According to RPBE, cubic Pb2ZrRuO6 in Fm-3m has a net moment of 0.2 μB per atom.
According to LDA, orthorhombic PZT 50/50 in Pmm2 ((010) biaxial strain, ε = +0.75%) has an energy relative to the unstrained cell of 1.062 meV/atom and a mean in-plane stress, positive in tension of 1.604 GPa.
At the MACE-MPA-0 (machine-learned potential) level, monoclinic AgZn2GaO4 in P2/m shows an energy of formation of -1.3 eV per atom.
According to vdW-DF-cx, trigonal Ga3As2Sb in P3m1 (remark: doubtful: it includes the strain energy of another functional's geometry) has an energy of formation of -0.2 eV per atom.
According to PBE, cubic LiCa2Mg in Fm-3m ((001) biaxial strain, ε = -1.5%) has a density of states within about 0.2 eV of the Fermi level of 1.081 states/eV per atom, a mean Fermi velocity of 4.284 10⁵ m/s, an energy relative to the unstrained cell of 0.810 meV/atom and a mean in-plane stress, positive in tension of -0.240 GPa.
According to PET-OMat-S+D3(BJ) (machine-learned potential), monoclinic In3P2As in Cm has a lowest optical phonon at the zone centre (negative if imaginary) of 43.22 cm⁻¹.
At the LAK level, trigonal AuAgSn2 in P3m1 shows a density of states within about 0.4 eV of the Fermi level of 0.388 states/eV per atom.
At the EAM (force field) level, TiPtAl2 in Pmc21 (remark: without LO-TO splitting) shows a top optical phonon of 324 cm⁻¹.
According to PBEsol, fluorite calcium fluoride ((001) biaxial strain, ε = -3%) has an energy relative to the unstrained cell of 16.04 meV/atom and a mean in-plane stress, positive in tension of -6.111 GPa.
At the PBE level, HfZr2GeO8 in Pmm2 shows an energy of formation of -2.8 eV per atom.
At the LAK level, orthorhombic AgAlSeS in I2_12_12_1 shows a mean electron mass of 0.23 electron masses.
At the rev-vdW-DF2 level, rhombohedral ZnBi2Te4 in R-3m shows an energy of formation of -0.2 eV per atom.
According to PET-OMat-S (machine-learned potential), hexagonal NbCr4MoC6 in P-6m2 has a bulk modulus of 333 GPa.
At the PBE level, tetragonal YCo2Si2 in I4/mmm (in the unit cell of YCo2Ge2) shows a density of states within about 0.2 eV of the Fermi level of 0.641 states/eV per atom.
According to PBE+D3(BJ), trigonal Hf2SSe3 in P3m1 (remark: doubtful: the gap is so narrow that the bands may be inverted) has a mean electron mass of 0.44 electron masses.
At the r²SCAN level, Sc2Ti2O7 in C2/m (remark: doubtful) shows a mean electron mass of 3.15 electron masses.
According to revTPSS, CaCu5-type LaNi5 in P6/mmm has a density of states within about 0.2 eV of the Fermi level of 0.854 states/eV per atom, a spin polarisation near the Fermi level of -39.22 % and a largest spin moment on one atom of 0.368 μB.
At the PBEsol level, tetragonal La3Ti2N3O4 in I-4m2 (-1.5% uniaxial deformation along [001], cell otherwise fixed) shows a mean electron mass of 0.42 electron masses.
At the PBEsol level, orthorhombic Pb2Si in Imm2 shows a volume of 34 Å³ per atom.
According to PBE, rhombohedral AgAlPt3O8 in R3m ((0001)-plane biaxial strain: +2%, cell clamped out of plane) (remark: doubtful) has a mean electron mass of 1.25 electron masses.
At the LAK level, monoclinic NbTi3O8 in C2/m ((001) biaxial strain, ε = +1.2%) (remark: doubtful) shows a density of states within about 0.4 eV of the Fermi level of 0.360 states/eV per atom.
According to PBEsol, tetragonal HfWO4 in P4/mmm has a volume of 10 Å³ per atom.
According to LDA, B2 VRu in Pm-3m has a volume of 13 Å³ per atom. Measurements on it find a volume of 13.50 Å³/atom (diffraction).
At the r2SCAN+D3(BJ) level, a two-dimensional crystal of Bi2InSbTe6 (remark: doubtful) shows a hole mass (harmonic mean over directions) of 0.356 m_e.
At the LDA level, schafarzikite (FeSb2O4) shows a net moment of 0.6 μB per atom.
According to PBE+D3(BJ), tetragonal water in P4_2nm has a density of 1.578 g/cm³, a mean distance to the nearest neighbour of 0.999 Å, a lattice constant a of 3.419 Å, a lattice constant c of 3.243 Å and a shortest distance from H to another atom of 0.999 Å. In the lab, H2O (ice, P63/mmc) shows a density of 917 kg/m³ (273 K).
According to HSE06@PBE, trigonal WMoS2Se2 in P3m1 ((0001) biaxial strain, ε = -1%) has a calculated band gap of 1.2 eV. In experiments on WMoS2Se2 (alloy, P63/mmc), the optical gap is 1.74 eV (nanostructure, UV-Vis absorbance).
At the rev-vdW-DF2 level, rhombohedral AuIn2Sn2Sb in R3m shows a volume of 29 Å³ per atom.
According to PBEsol, rhombohedral KYS2 in R-3m has a static permittivity of 12.
According to PBEsol, rhombohedral CrRu3Si4 in R3 (in the unit cell of CrCo3Si4) has a density of states within about 0.2 eV of the Fermi level of 0.599 states/eV per atom.
At the PET-OMat-S (machine-learned potential) level, orthorhombic cadmium chloride in Pbcn shows an energy relative to the Pnnm structure of 5.02 meV/atom.
According to PBE+D3(BJ), rhombohedral Sb2STe2 in R3m ((0001) biaxial strain, ε = +0.5%) has a lowest optical phonon at the zone centre (negative if imaginary) of 51.38 cm⁻¹.